Computed values

| Compound | Symmetry | Method | Atomic volume [A^3/atom] | measured |
|---|---|---|---|---|
| Sc2Sb | P4/nmm | OFR2 | 22.7 | volume 23.09 Å³/atom (293 K, diffraction) |